Calculated properties

Formula & Space group & Case & Method & Remark & Result & measured \\
\hline
RbCuZrS3 & P21/m & (10-1) surface & r²SCAN & - & γ$_{surf}$ 0.4 J/m² & - \\
cubic Gd$_2$NH$_3$ & Pn-3m, no. 224 & - & HSE & the magnetic order is undecided & magnetic moment per atom 0.0 Bohr magnetons per atom & - \\
(10-11) α-diboron trioxide surface & P3$_1$21, no. 152 & - & r²SCAN & - & γ$_{surf}$ 0.4 J/m² & B2O3 (phase not stated): mean surface energy = 0.096 J/m² (solid) \\
rhombohedral Sn$_3$Sb$_2$Te$_3$ & R3m, no. 160 & - & r2SCAN+rVV10 & - & volumetric mass density 6.36 g/cm3; energy relative to competing phases 16 meV/atom; atomization energy per atom 3.10 eV/atom & - \\
tetragonal Ta$_3$Co$_2$Au$_2$ & I4/mmm, no. 139 & - & r²SCAN & - & rigidity modulus 62 GPa; Young's modulus 168 GPa & - \\
(111) orthorhombic CsAg$_7$Bi$_8$F$_{32}$ surface & Imm2, no. 44 & - & r²SCAN & - & γ$_{surf}$ 0.3 J/m² & - \\
double perovskite Sr2AlTaO6 & Fm-3m & - & r²SCAN & - & volume per atom 12 Å³/atom & - \\
monoclinic NiIrAs$_2$Se$_2$ & Pc, no. 7 & - & r²SCAN & - & ΔE$_f$ -0.4 eV/atom & - \\
HfCoAuZn & I-4m2 & (112) surface & r²SCAN & - & work function 4.3 eV & - \\
rhombohedral Cu$_3$AsTe$_3$Se & R3m, no. 160 & - & r²SCAN & - & ΔE$_f$ -0.1 eV/atom & - \\
tetragonal Ta$_4$FeSi$_3$ & I4/mcm, no. 140 & - & r²SCAN & - & volumetric mass density 11.97 g/cm3; atomization energy per atom 6.85 eV/atom; Fermi-level density of states 0.464 per eV per atom & - \\
post-titanite CaGe$_2$O$_5$ & - & gap: HSE06, wavelength: 589, thickness: 500 & r2SCAN with independent particles and HSE06's gap, where absorption reaches 1 per μm & - & photon energy at which the absorption coefficient reaches 1 μm⁻¹ 5.07 eV & - \\
orthorhombic Ni$_3$Pt$_6$InSn$_2$Sb$_6$ & Cmcm, no. 63 & - & r²SCAN & - & rigidity modulus 25 GPa; Young's modulus 67 GPa & - \\
cubic Mg$_4$As$_2$Te & Fd-3m, no. 227 & - & r²SCAN & - & volumetric mass density 3.38 g/cm3; energy relative to competing phases 24 meV/atom; atomization energy per atom 2.97 eV/atom & - \\
orthorhombic CaNb$_2$O$_4$ & Cmm2, no. 35 & - & r²SCAN & - & volume per atom 13 Å³/atom & CaNb2O4 (Pbcm): volume = 12.55 Å³/atom (diffraction) \\
Co3IrPd4 & P-3m1 & - & r²SCAN & - & volume per atom 14 Å³/atom & - \\
rhombohedral Na$_3$Sc$_8$Zr$_3$S$_{16}$ & R3m, no. 160 & - & r²SCAN & - & volume per atom 20 Å³/atom & - \\
rhombohedral In$_3$GaO$_6$ & R-3, no. 148 & - & HSE & - & computed direct gap E$_g$^dir 3.08 eV & - \\
tetragonal beta-bismuth sesquioxide & - & - & r²SCAN & - & volume per atom 17 Å³/atom & volume = 16.91 Å³/atom (diffraction) \\
monoclinic CuGe$_2$O$_5$ & P2$_1$/m, no. 11 & - & r2SCAN+U+rVV10 & - & computed E$_g$ 2.7 eV & - \\
triclinic TlIn$_3$O$_4$(OH)$_4$ & P-1, no. 2 & - & HSE06+D3 & - & ΔE$_f$ -1.3 eV/atom & - \\
LaNi2Al3 & Cmcm & - & r²SCAN & - & magnetic moment per atom 0.0 Bohr magnetons per atom & - \\
triclinic Lu$_2$Mn$_3$O$_6$ & P-1, no. 2 & - & r²SCAN & - & K$_0$ 123 GPa & - \\
orthorhombic TaPd$_2$ & Immm, no. 71 & - & LDA & - & magnetic moment per atom 0.0 Bohr magnetons per atom & - \\